We ran LDA on CeRuPO in #129 (at 15 GPa) and found that its volume is 13.9 Å³ per atom. We ran r2SCAN on WC-type NbN (-1.6% biaxial strain in the (0001) plane) and found that its density of states within about 0.2 eV of the Fermi level is 0.078 states/eV per atom, its energy relative to the unstrained cell is 13.87 meV/atom and its mean in-plane stress, positive in tension is -13.10 GPa. When Cs3KAg2Sb2 in Pm is calculated with PET-OMat-S (machine-learned potential), the shear modulus (Hill average) is 5.38 GPa, the Young's modulus (Hill average) is 14.22 GPa, the Poisson's ratio (Hill average) is 0.323, the longitudinal speed of sound in a polycrystal is 2.152 km/s, the transverse speed of sound in a polycrystal is 1.102 km/s and the elastic Debye temperature is 105.7 K. When ordered Sc<sub>0.5</sub>Ga<sub>0.5</sub>N in #166 is calculated with AM05, the bulk modulus is 213 GPa. When intermetallic PtCu<sub>2</sub>Al<sub>2</sub> in #160 is calculated with EAM (force field) (remark: doubtful: it relaxed to a cell whose proportions differ from the given one's by over 8%), the volume is 14.1 Å³ per atom. When the lutetium chromium oxide LuCrO<sub>3</sub> in #62 (at 9 GPa) is calculated with PBE+U (remark: not the ground state), the net moment is 0.60 μB per atom. When ordered In<sub>0.5</sub>Ga<sub>0.5</sub>P in #166 is calculated with RPBE, the theoretical band gap is 0.00 eV. When In0.5Ga0.5P (alloy, F-43m) is measured, the band gap is 1.9 eV (298 K, direct, disordered, lattice-matched to GaAs, spectroscopic ellipsometry). We ran EAM (force field) on intermetallic Fe<sub>3</sub>Pt<sub>2</sub>Ni<sub>5</sub> in #12 (+1.5% biaxial strain in the (001) plane) and found that its volume is 11.6 Å³ per atom. We ran PBE+D3(BJ) on TiF4 in I4/mmm (remark: doubtful) and found that its lowest optical phonon at the zone centre (negative if imaginary) is -122.2 cm⁻¹. When the indium arsenide InAs in #205 is calculated with PBE+D3(BJ), the volume is 25.9 Å³ per atom. In the lab, InAs (F-43m) shows a volume of 27.79 Å³/atom (diffraction). We ran MACE-MPA-0 (machine-learned potential) on ordered Si<sub>0.5</sub>Sn<sub>0.5</sub> in #156 and found that its volume is 27.3 Å³ per atom. When the iron tantalum selenide FeTaSe<sub>4</sub> in #187 (no spin) is calculated with rVV10, the volume is 21.1 Å³ per atom. When the barium nickel lead silicide BaNi<sub>4</sub>PbSi<sub>2</sub> in #187 (on the lattice of CaNi4PbSi2) is calculated with PBEsol, the mean distance to the nearest neighbour is 2.438 Å and the mean distance from the Ba site to its 14 nearest neighbours is 3.225 Å. We ran GLLB-SC on Ge5Si11 in Pm (+0.5% biaxial strain in the (001) plane) and found that its hole mass (harmonic mean over directions) is 0.184 m_e. We ran PBE+D3(BJ) on W2Mo2S3Se5 in P3m1 (+1.6% biaxial strain in the (0001) plane) and found that its strain normal to the (0001) plane is -0.587 %. We ran PBEsol on ordered Si<sub>0.5</sub>Ge<sub>0.5</sub> in #164 and found that its theoretical band gap is 0.00 eV. Measurements on Si0.5Ge0.5 (alloy, amorphous) find an optical gap of 1.45 eV (film, hydrogenated a-Si,Ge:H, about 50 at.% Ge, glow discharge, Tauc plot).